{"compound": "intermetallic Ti₄CoPd(110) surface", "space_group": "P4/mmm, #123", "system": "8.5 Å film", "method": "r2SCAN+rVV10", "net spin moment [Bohr magnetons per atom]": 0.35}
{"compound": "intermetallic ScTiCo₈Au₂", "space_group": "P4̄m2, #115", "method": "r²SCAN", "remark": "doubtful", "net spin moment [Bohr magnetons per atom]": 0.97}
{"compound": "Heusler MnFe₂Ge", "method": "r2SCAN+SOC", "net spin moment [Bohr magnetons per atom]": 1.42, "experiment": "MnFe2Ge (alloy, P63/mmc): saturation moment per atom = 1.275 μB (10 K, SQUID magnetometry up to 5 T)"}
{"compound": "intermetallic Zr₂MnRh", "system": "slab model of the (110) surface, about 11 Å thick", "method": "r²SCAN", "net spin moment [Bohr magnetons per atom]": 0.45}
{"compound": "intermetallic Mn₂Pd₃Au₆", "space_group": "C2/m, #12", "method": "WC", "net spin moment [Bohr magnetons per atom]": 0.78}
{"compound": "Co(0001) surface", "space_group": "P6/mmm, #191", "system": "11.2 Å film", "method": "r²SCAN", "net spin moment [Bohr magnetons per atom]": 1.85}
{"compound": "TiMnIrZn", "space_group": "F-43m", "system": "(110) surface, 8.5 Å film", "method": "DFT-LDA", "net spin moment [Bohr magnetons per atom]": 0.66}
{"compound": "calcium manganese vanadium oxide (Ca₂Mn₂VO₈)", "space_group": "C2, #5", "method": "r2SCAN+rVV10", "net spin moment [Bohr magnetons per atom]": 0.54}
{"compound": "intermetallic Mn₂Pd₃", "space_group": "I4/mmm, #139", "method": "r²SCAN", "remark": "not the ground state", "net spin moment [Bohr magnetons per atom]": 1.86}
{"compound": "Na2PdCrF7", "space_group": "Imma", "method": "r²SCAN", "remark": "doubtful: a missing or small moment may come from starting with too little spin, or none", "net spin moment [Bohr magnetons per atom]": 0.15}
{"compound": "intermetallic Co₂PtNi₂", "system": "slab model of the (110) surface, about 7 Å thick (on the ordered crystal's own axes), with Mn for the outermost Pt", "method": "r²SCAN", "net spin moment [Bohr magnetons per atom]": 1.51}
{"compound": "EuAu2Ge2", "space_group": "I4/mmm", "system": "(100) surface, 8.8 Å film", "method": "HSE", "net spin moment [Bohr magnetons per atom]": 1.41}
{"compound": "TiTaO4", "space_group": "P2/c", "system": "(010) surface, 11.3 Å film", "method": "r²SCAN", "net spin moment [Bohr magnetons per atom]": 0.17}
{"compound": "intermetallic Sc₂Co₃In", "space_group": "P6₃/mmc, #194", "method": "r²SCAN", "remark": "doubtful", "net spin moment [Bohr magnetons per atom]": 0.65}
{"compound": "intermetallic Fe₃Pd₅(110) surface", "space_group": "P4/mmm, #123", "system": "3.8 Å film", "method": "HSE", "net spin moment [Bohr magnetons per atom]": 1.51}
{"compound": "F1 Fe1 O3 Te1", "space_group": "P2₁/c, #14", "method": "r2SCAN+rVV10", "remark": "not the ground state", "net spin moment [Bohr magnetons per atom]": 0.83}
{"compound": "intermetallic Fe₂Co₂PtNi", "space_group": "P3̄m1, #164", "method": "BEEF-vdW", "net spin moment [Bohr magnetons per atom]": 1.62}
{"compound": "Mn2ZnO6", "space_group": "P-31m", "system": "(11-20) surface, 9.6 Å film", "method": "GGA-PBEsol", "net spin moment [Bohr magnetons per atom]": 0.44}
{"compound": "Ac1 Cu1 O6 Te1(112̄0) surface", "space_group": "P312, #149", "system": "5.2 Å film", "method": "r²SCAN", "net spin moment [Bohr magnetons per atom]": 0.00}
{"compound": "intermetallic TiMoAl₄(110) surface", "space_group": "Imma, #74", "system": "8.2 Å film", "method": "GGA-PBEsol", "net spin moment [Bohr magnetons per atom]": 0.00}
{"compound": "vanadium oxide (VO)", "space_group": "R3̄m, #166", "system": "(112̄0)-oriented surface, 6.6 Å film", "method": "GGA-PBEsol", "remark": "doubtful", "net spin moment [Bohr magnetons per atom]": 0.30}
{"compound": "cesium rhenium chloride (CsReCl₆)", "space_group": "R3̄, #148", "system": "(112̄0)-oriented surface, 14.0 Å film", "method": "GGA-PBEsol", "net spin moment [Bohr magnetons per atom]": 0.25}
{"compound": "Cr5Ir", "space_group": "P4/mmm", "method": "PBEsol+SOC", "net spin moment [Bohr magnetons per atom]": 0.09}
{"compound": "CoPt3Ni2", "space_group": "C2/m", "system": "(100) surface, 12.9 Å film", "method": "rev-vdW-DF2", "net spin moment [Bohr magnetons per atom]": 0.73}